| crystal | symmetry | functional | computed min. direct gap [eV] | computed band gap in the presence of spin-orbit coupling [eV] | experiment |
|---|---|---|---|---|---|
| monoclinic NbTaSnO6 | Cm | HSE06 | 3.61 | 3.10 | - |
| orthorhombic FeGaO3 | Pna21 | r2SCAN+U | 2.79 | 2.61 | band gap = 2.3 eV (approximate value); FeGaO3 (rhombohedral, R3c): band gap = 2.26 eV (film, nanostructure, UV-vis absorption) |